[PBE+D3] Al2PAs(11-20) surface (R3m, no. 160), film 5.9 angstroms in thickness: electron affinity = 5.08 eV
[r2SCAN+D3(BJ)] Mg3ICl5 (P31m, no. 157), two-dimensional structure, number of layers: 2: cleaving energy = 0.17 J/m^2
[PBE] anatase HfO2 (I41/amd), (001) surface, 5.2 Å film: electron affinity = 2.02 eV [measured: HfO2 (phase not stated): electron affinity = 2.5 eV]
[PBEsol] Nb3Ta3C2N4 (Cm, no. 8): heat of formation = -1.07 eV atom⁻¹
[PBEsol] perovskite cadmium metastannate: calculated E_gap = 0.92 eV [measured: optical gap = 3.0 eV (at an unstated temperature)]
[LDA] HfTiN2 (P4/mmm), (110) surface, 6.6 Å film: workfunction = 2.69 eV
[PBEsol] AlCo2Ti (P4/mmm, no. 123): a-axis lattice constant = 2.931 angstrom, c = 5.609 angstrom, calculated density = 6.641 g/cc, ⟨dNN⟩ = 2.500 angstrom, separation of the closest pair of atoms = 2.498 angstrom
[r2SCAN] C40 tantalum digermanide(0001) surface, film 13.5 angstroms in thickness: calculated E_gap = 0.00 eV [measured: bulk TaGe2 (C40, P6222): band gap = 0 eV (a metal, no gap)]
[PBE+D3(BJ)] GaInSe2, neutral gallium-site vacancy (VGa) in a sheet, 48-atom simulation cell (remark: doubtful: the moment doesn't fit the electron count, so bands are partly filled on this k-mesh): M_tot per cell = 0.773 μB, largest local magnetic moment (spin contribution) = 0.062 μB
[LDA] ZnLi7Si4 (R3m, no. 160), pair in the close arrangement: DOS within ~0.4 eV of EF = 0.197 states/eV per atom
[HSEsol] NbCrSeS3, two-dimensional structure: calculated E_gap = 0.00 eV
[PBE] L12 Fe3Ni (Pm-3m) (remark: doubtful: the cell and its end members may not have kept one structure): mixing energy relative to Ni and Fe in the Fm-3m structure = -60.01 meV/atom
[PET-OMAD-S (machine-learned potential)] HfTi2CN2 (I4/mmm, no. 139): second-order elastic constant C44 = 135.3 GPa
[PBE] yuanjiangite (SnAu), (10-10)-oriented surface, film 3.8 angstroms in thickness: workfunction = 4.30 eV
[PBEsol] Au3CuSn4 (C2/m), (100) surface, 5.4 Å film: workfunction = 4.57 eV
[revPBE] hafnium silicate(110) surface (I41/amd, no. 141), film 9.3 angstroms in thickness: VBM depth below vacuum = 7.63 eV